Calculated properties

Q: What does HSEsol+SOC give for Rh₃Ir(110) surface in Pmmm, #47 (6.6 Å thick film)?
A: The calculated electronic band gap is 0.0 eV.

Q: What does r2SCAN+SOC give for Pd₃Ca₂Sb₂(100) surface in C2/m, #12 (9.9 Å thick film)?
A: The calculated electronic band gap is 0.0 eV.

Q: What does HISS give for a thin film exposing the (101̄1) face of Ni₆Nb₂Ta₅ (about 8 Å thick, orientation given in the ordered crystal's axes, with molybdenum in place of the outermost niobium)?
A: The calculated electronic band gap is 0.0 eV.

Task: estimate the PBEsol+SOC result for thallium astatide (TlAt) in Fm3̄m, #225.
Answer: calculated electronic band gap 0.7 eV

Task: estimate the PBEsol result for NpNaCO₅ in Pmn2₁, #31.
Answer: calculated electronic band gap 0.3 eV

Task: estimate the HSE06 result for NbHfLaN₃(100) surface in P2₁/m, #11 (5.6 Å thick film).
Answer: calculated electronic band gap 0.0 eV

Task: estimate the PBEsol result for La6Ru2Zn in C2/m.
Answer: calculated electronic band gap 0.0 eV

Q: What does PBEsol+DMFT give for the (311) surface of L12 Fe3Pt in Pm-3m (4.4 Å film)?
A: The calculated electronic band gap is 0.0 eV.

Task: estimate the v2-sregTM result for Sn₂Zn₂Sr(010) surface in P2₁/m, #11 (4.5 Å thick film).
Answer: calculated electronic band gap 0.0 eV

Task: estimate the LDA result for Au₂YMg(101̄0) surface in P6₃/mmc, #194 (8.0 Å thick film).
Answer: calculated electronic band gap 0.0 eV

Task: estimate the HSE06 result for AlFeCu₂O₄(101̄0) surface in P3̄m1, #164 (9.8 Å thick film).
Answer: calculated electronic band gap 1.4 eV

In experiments on bulk CdAg2SiS4 (Pmn21), the band gap is 2.56 eV (powder, diffuse reflectance).
Q: What does HSE06 give for CdAg₂SiS₄(100) surface in I4̄2m, #121 (11.0 Å thick film)?
A: The calculated electronic band gap is 2.0 eV.

Task: estimate the SCAN+rVV10 result for the (100) surface of Pt8Ge in I4/mmm (4.1 Å film).
Answer: calculated electronic band gap 0.0 eV

Task: estimate the HSE06 result for a 2D slab of Hf₄S₄TeSe₃.
Answer: calculated electronic band gap 1.3 eV

Q: What does HSE06 give for ordered CdS₀.₄Te₀.₆(100) surface in Imm2, #44 (6.6 Å thick film)?
A: The calculated electronic band gap is 2.4 eV.

Task: estimate the PBEsol result for the (100) surface of RhGeO4 in Cmmm (12.6 Å film).
Answer: calculated electronic band gap 0.0 eV

Task: estimate the PBEsol result for In₃YLa₂Te₆(010) surface in C2/m, #12 (20.0 Å thick film).
Answer: calculated electronic band gap 0.2 eV

Q: What does HSE12s give for PtRh₂Ir(112̄0) surface in R3̄m, #166 (8.1 Å thick film)?
A: The calculated electronic band gap is 0.0 eV.

Task: estimate the PBEsol result for Nb4CuGaC2 in P-6m2.
Answer: calculated electronic band gap 0.0 eV

Q: What does r2SCAN give for In₄Cu₄La₃ in I4̄3m, #217?
A: The calculated electronic band gap is 0.0 eV.

Task: estimate the r2SCAN+D3(BJ)-ATM+SOC result for the (001) face of lisiguangite (BiPtCuS₃) (12.5 Å thick film).
Answer: calculated electronic band gap 0.7 eV

Q: What does HSE06 give for Zn₄Ag₄Ba(001) surface in I4/m, #87 (9.1 Å thick film)?
A: The calculated electronic band gap is 0.0 eV.

Task: estimate the HSE06+D3 result for a 2D slab of Al₂Si₂P₃Br₃ in P31m, #157 (3-layer slab).
Answer: calculated electronic band gap 2.8 eV

Task: estimate the HSE06 result for Zn₄Mg₄TeSe₇ in Pm, #6.
Answer: calculated electronic band gap 2.8 eV

Q: What does r2SCAN+rVV10 give for CoMgAs(110) surface in Pnma, #62 (10.1 Å thick film) (remark: doubtful)?
A: The calculated electronic band gap is 0.0 eV.

Task: estimate the B1WC result for tetragonal ZrOS in P4/nmm.
Answer: calculated electronic band gap 1.6 eV

Q: What does OFR2 give for Be₂GeSiAs₄ in I4̄, #82?
A: The calculated electronic band gap is 0.7 eV.

Q: What does HSE06 give for In₆Ti₅(001) surface in Immm, #71 (6.6 Å thick film)?
A: The calculated electronic band gap is 0.0 eV.

Q: What does r2SCAN give for ordered CdS₀.₇₅Te₀.₂₅(010) surface in Cm, #8 (10.6 Å thick film)?
A: The calculated electronic band gap is 1.9 eV.

Task: estimate the PBEsol result for the (010) surface of W3B in Cmcm (4.6 Å film).
Answer: calculated electronic band gap 0.0 eV

Task: estimate the HISS result for the (001) surface of CuPSe in Pnma (8.0 Å film).
Answer: calculated electronic band gap 0.0 eV

Q: What does HSE06 give for the (110) surface of Hf4ZrCo5 in P4/mmm (6.6 Å film)?
A: The calculated electronic band gap is 0.0 eV.